At the r²SCAN+SOC level, Ti$_2$SiC MAX phase shows a volume of 12.9 Å³ per atom. At the SevenNet-0 (machine-learned potential) level, orthorhombic Mg$_3$HgSe$_4$ [Cmmm, no. 65] shows a volume of 22.0 Å³ per atom. According to PET-OMat-S+D3(BJ) (machine-learned potential), Cd3Ga3Te2SeI3 [P31m] has a volume of 31.9 Å³ per atom. In experiments on unstrained ZrSiO4 (I41/amd), the volume is 10.93 Å³/atom (diffraction). According to rigid-ion Morse (force field), zircon-type ZrSiO$_4$ ((110) biaxial strain, ε = +4.5%) has a volume of 11.4 Å³ per atom. According to r2SCAN meta-GGA, cubic HfPdAgAl [F$\bar{4}$3m, no. 216] (20 GPa) has a volume of 15.2 Å³ per atom. Experimentally, unstrained YAlO3 (P63/mmc) has a volume of 12.34 Å³/atom (diffraction). At the rMS-RPBEl level, YAlO3 [Pnma] (-1.2% uniaxial strain along [100]) shows a volume of 10.4 Å³ per atom. According to DFT (PBEsol), monoclinic HgZn$_3$Te$_4$ [Cm, no. 8] has a volume of 29.5 Å³ per atom. According to PET-MAD-S 1.6 (machine-learned potential), cubic Al$_3$InSe$_4$ [Pm$\bar{3}$m, no. 221] ([110] axis strained uniaxially by +1.6%) has a volume of 21.4 Å³ per atom. According to r2SCAN meta-GGA, orthorhombic Sc$_5$AlN$_6$ [Cmmm, no. 65] has a volume of 10.9 Å³ per atom. According to DFT-LDA, tetragonal SiGe$_3$S$_8$ [I$\bar{4}$2m, no. 121] has a volume of 20.4 Å³ per atom. According to PET-MAD-S 1.6 (machine-learned potential), monoclinic Sr$_2$CaSnTe$_4$ [P2/m, no. 10] has a volume of 34.9 Å³ per atom. According to r2SCAN meta-GGA, monoclinic HfCuAl$_2$ [C2/m, no. 12] has a volume of 15.8 Å³ per atom. At the MACE-MPA-0 (machine-learned potential) level, GaNaTe2 [I-42d, No. 122] shows a volume of 34.5 Å³ per atom. At the PET-OMat-S (machine-learned potential) level, Y4C2SbAs [P-6m2] shows a volume of 21.3 Å³ per atom. Measurements on TaC (Fm-3m) find a volume of 11.04 Å³/atom (diffraction). According to r2SCAN meta-GGA, WC-type TaC [P-6m2] has a volume of 11.5 Å³ per atom. At the TM level, Ag2HgPbSTe3 [Cm] shows a volume of 30.5 Å³ per atom.